Computed values

Sc3CoNiZn in I4/mmm, #139 by PBEsol → calculated band gap 0.0 eV
Au2Ga2Te3Se in C2, #5, (001)-plane biaxial strain: -3.6%, cell clamped out of plane by SevenNet-l3i5 (machine-learned potential) (remark: without LO-TO splitting) → highest zone-center phonon frequency 208 cm-1
HfTiSe2Te2 in P3m1, #156, (0001) in-plane biaxial strain of +1% by r²SCAN+rVV10 (remark: without LO-TO splitting) → highest zone-center phonon frequency 276 cm-1
LiBiTe2 in R-3m, #166 by LDA → formation energy -0.5 eV/atom
SrCaGe2Se4 in P2/m, #10, (001) in-plane biaxial strain of -1.2% by r²SCAN (remark: without LO-TO splitting) → highest zone-center phonon frequency 210 cm-1
Cs2MoOBr5 in I4mm by PBEsol → hole mass (harmonic mean over directions) 2.116 m_e, largest spin moment on one atom 0.435 μB
La2NiCu in Amm2, #38 by LDA → volume 22 Å³/atom
Ruddlesden-Popper Ba2ZrO4, under 3 GPa by HSE06 → calculated band gap 4.6 eV
3C-SiC in F-43m by LDA → volume 10 Å³/atom; vs experiment: volume = 10.35 Å³/atom (diffraction)
LuTaO4 in I41/a, #88 by MACE-MPA-0+D3(BJ) (machine-learned potential) (remark: doubtful: the cell is unstable against strain in DFT) → elastic constant C11 278.8 GPa, elastic constant C12 134.3 GPa, elastic constant C13 61.89 GPa, elastic constant C33 232.0 GPa, elastic constant C44 19.20 GPa
BaY3Pd in Pm-3m by PBEsol (remark: doubtful) → density of states within about 0.2 eV of the Fermi level 1.435 states/eV per atom
PbSi3Ge4 in R3m by PET-OMAD-S (machine-learned potential) → shear modulus (Hill average) 30.01 GPa, Young's modulus (Hill average) 77.84 GPa, elastic constant C11 107.0 GPa, elastic constant C12 41.71 GPa, elastic constant C13 39.35 GPa, elastic constant C33 120.6 GPa
PbAl2HfSe6 in R-3 by HSE06 (remark: doubtful) → hole mass (harmonic mean over directions) 0.365 m_e
NbWB2 in Amm2, #38 by vdW-DF3-opt1 → density of states within about 0.2 eV of the Fermi level 0.372 states/eV per atom, mean Fermi velocity 5.871 10⁵ m/s
La3CuSnSe7 in P63, #173, -3% uniaxial strain parallel to [11-20] by r²SCAN → volume 27 Å³/atom
GaAlO3 in R3m, #160 by LDA (VWN) → calculated smallest direct gap 1.883 eV; vs experiment: GaAlO3 (alloy, R-3c): band gap = 6.45 eV (film, XPS energy-loss onset)